DFT results

Calculations on YTeBr in Pmmn with DFT-LDA yield a min. optical phonon freq. at Γ (imag. as negative) of 48.32 1/cm.
With MS-PBEl, we obtain for Ta2Co in I4/mcm a theoretical energy band gap of 0.0 eV. In the lab, it shows a band gap of 0 eV (C16, a metal, no gap).
With r2SCAN meta-GGA, we obtain for Cu2SnS3 in Cc (-1% uniaxial strain along [001]) an average volume per atom of 20 Å³/atom. In experiments on unstrained Cu2SnS3 (Cc), the volume is 20.06 Å³/atom (293 K, diffraction).
With r2SCAN meta-GGA, we obtain for Cu3Au-type Mn3Ge (+2.4% uniaxial strain parallel to [001]) (remark: without LO-TO splitting) a highest Γ-point phonon frequency of 264 1/cm.
Calculations on K4Sr4AsPBi2 in I4mm with HSE06 hybrid DFT yield a theoretical minimum direct band gap of 1.284 eV.
With MACE-MPA-0 (machine-learned potential), we obtain for KAl2NbO6 in R3 a min. optical phonon freq. at Γ (imag. as negative) of 166.7 1/cm.
With r2SCAN meta-GGA, we obtain for HgCd3STe3 in P3m1 (remark: doubtful: the gap is so narrow that the bands may be inverted) a directionally averaged hole effective mass (harmonic mean) of 0.117 mₑ.
Calculations on TaAgNi2 in I4/mmm with MACE-MPA-0 (machine-learned potential) (remark: without LO-TO splitting) yield a highest Γ-point phonon frequency of 201 1/cm.
With GGA-PBEsol, we obtain for In2Ga2AlAs2Sb3 in Cm an average volume per atom of 28 Å³/atom.
With HSE06 hybrid DFT, we obtain for L21 NbRu2Al (+0.5% biaxial strain parallel to (001)) (remark: without LO-TO splitting) a highest Γ-point phonon frequency of 312 1/cm.
With rev-vdW-DF2, we obtain for Ni6Zn2N in Fm-3m a heat of formation of -0.2 eV/atom.
With TM, we obtain for Sn2PbSi in R3m (remark: doubtful: the cell isn't fully relaxed) a heat of formation of 0.3 eV/atom.
With PET-MAD-S 1.6 (machine-learned potential), we obtain for Au2ZnGeS4 in I-42m a heat of formation of -0.3 eV/atom.
With PET-OMat-S (machine-learned potential), we obtain for CaMgHfZrN4 in P2/m an isotropic aggregate V_S of 4.271 km s⁻¹ and a Debye temperature from elastic constants of 606.0 K.
Calculations on Sr2ZrFeO6 in Fm-3m with GGA-PBEsol (remark: doubtful) yield an average volume per atom of 12 Å³/atom.
Calculations on RhPdCuAl in F-43m (+2% biaxial strain parallel to (111)) with GGA-PBEsol yield a min. optical phonon freq. at Γ (imag. as negative) of 161.5 1/cm.
Calculations on RbZnGaBr6 in P312 with GGA-PBEsol (remark: without LO-TO splitting) yield a highest Γ-point phonon frequency of 214 1/cm.
Calculations on Al7GaC2O8 in Cm with GGA-PBEsol (remark: doubtful) yield a directionally averaged hole effective mass (harmonic mean) of 5.746 mₑ.
Calculations on HfCuNiAl in F-43m with r2SCAN meta-GGA yield an electron-phonon coupling constant λ of 0.376 and an average distance an electron travels between collisions at 300 K of 5.929 nm.
Calculations on HfRhAu2 in P4/mmm with HSE06 hybrid DFT (remark: without LO-TO splitting) yield a highest Γ-point phonon frequency of 178 1/cm.
With r2SCAN+rVV10, we obtain for HfZrMn2Fe2P4 in C222 a heat of formation of -0.8 eV/atom.
Calculations on hexagonal InGaO3 in P63/mmc with GGA-PBEsol yield an average volume per atom of 12 Å³/atom. In experiments on it, the volume is 11.42 Å³/atom (diffraction).
Calculations on Sn3SSe5 in P3m1 with TM yield a theoretical minimum direct band gap of 1.095 eV. Measurements on Sn3SSe5 (alloy, P-3m1) find an optical gap of 1.41 eV (300 K, piezoreflectance).
With r2SCAN meta-GGA, we obtain for Cd4PbS5 in R3m a heat of formation of -0.7 eV/atom.